Simulation summary

1. Be2CdHgTe4 [I-4, #82]: r²SCAN (remark: without LO-TO splitting) maximum zone-center phonon frequency (no LO-TO splitting) 446 1/cm
2. TeAsCl [P3m1, #156]: rVV10 (remark: without LO-TO splitting) maximum zone-center phonon frequency (no LO-TO splitting) 228 1/cm
3. lutetium orthovanadate (LuVO4) [P2/c, #13]: GGA-PBEsol (remark: without LO-TO splitting) maximum zone-center phonon frequency (no LO-TO splitting) 835 1/cm; vs expt.: LuVO4 (I41/amd): highest zone-centre phonon = 899 cm⁻¹ (Raman)
4. CaInCrF6 [P312, #149], using the CaInVF6 cell parameters: r²SCAN (remark: without LO-TO splitting) maximum zone-center phonon frequency (no LO-TO splitting) 504 1/cm
5. BaCuAs2 [Cmcm, #63]: GGA-PBEsol (remark: without LO-TO splitting) maximum zone-center phonon frequency (no LO-TO splitting) 201 1/cm
6. InAl3Sb4 [Pmm2], -1.6% uniaxial strain along [100]: r²SCAN (remark: without LO-TO splitting) maximum zone-center phonon frequency (no LO-TO splitting) 334 1/cm
7. Al4PAs2Sb [P-42m, #111], uniaxial strain ∥ [110]: -1.2%: r²SCAN (remark: without LO-TO splitting) maximum zone-center phonon frequency (no LO-TO splitting) 403 1/cm
8. Al2Sn4O11 [P-1, #2]: r²SCAN+D3(BJ) (remark: without LO-TO splitting) maximum zone-center phonon frequency (no LO-TO splitting) 1026 1/cm
9. PtCu3Al4 [P4/mmm, #123]: GGA-PBEsol (remark: without LO-TO splitting) maximum zone-center phonon frequency (no LO-TO splitting) 383 1/cm
10. BaPt2BAs [I4mm]: GGA-PBEsol (remark: without LO-TO splitting) maximum zone-center phonon frequency (no LO-TO splitting) 428 1/cm
11. Ag5Cu3 [P4/mmm, #123], uniaxial [110] strain of +1.5%, laterally clamped: EAM (force field) (remark: without LO-TO splitting) maximum zone-center phonon frequency (no LO-TO splitting) 231 1/cm
12. Ba2NF [R-3m], +2.4% biaxial strain in the (0001) plane: r²SCAN (remark: without LO-TO splitting) maximum zone-center phonon frequency (no LO-TO splitting) 367 1/cm